As measured, MoSi2 (I4/mmm) has a volume of 13.42 Å³/atom (diffraction). Within r²SCAN, MoSi2 in Fddd is found to have a volume of 13.3 Å3/atom.

Ru3Ir5P4 in P-43m, cubic was studied in r²SCAN, where its volume equals 14.1 Å3/atom.

Within r2SCAN+rVV10, NaYMgCl6 in C2, monoclinic is found to have a volume of 26.3 Å3/atom.

In experiments on AuSe (C2/m), the volume is 23.11 Å³/atom (diffraction). Within r2SCAN+D4, alpha-AuSe is found to have a volume of 23.9 Å3/atom.

LaPd in Cmcm, orthorhombic was studied in r²SCAN, where its volume equals 25.6 Å3/atom.

RbAsO3 in R-3 was studied in r2SCAN+rVV10, where its volume equals 14.2 Å3/atom.

Y5Ni2Sn in I4/mcm was studied in r²SCAN, where its volume equals 24.6 Å3/atom.

LaThPbSb in R3m, rhombohedral was studied in r²SCAN, where its volume equals 34.6 Å3/atom.

Os2Ir2Pt in R-3m, rhombohedral was studied in PBEsol, where its volume equals 14.2 Å3/atom.

As measured, CaGa2O4 (P21/c) has a volume of 13.29 Å³/atom (diffraction). calcium-ferrite-type CaGa2O4 was studied in r²SCAN, where its volume equals 10.3 Å3/atom.

Th2Ru2SnC in Immm, orthorhombic was studied in r²SCAN, where its volume equals 21.2 Å3/atom.

Within r2SCAN+rVV10, Cs3YI6 in R-3 is found to have a volume of 52.6 Å3/atom.

V2CP MAX phase in P63/mmc was studied in r2SCAN+rVV10, where its volume equals 11.0 Å3/atom.

Within r2SCAN+rVV10, Zr2PbP in R-3m, rhombohedral is found to have a volume of 21.8 Å3/atom.

Gd2RuPd in Fm-3m, cubic was studied in r²SCAN, where its volume equals 20.9 Å3/atom.

Tl8Sm7InSe16 in R-3m, rhombohedral was studied in r2SCAN+rVV10, where its volume equals 29.4 Å3/atom.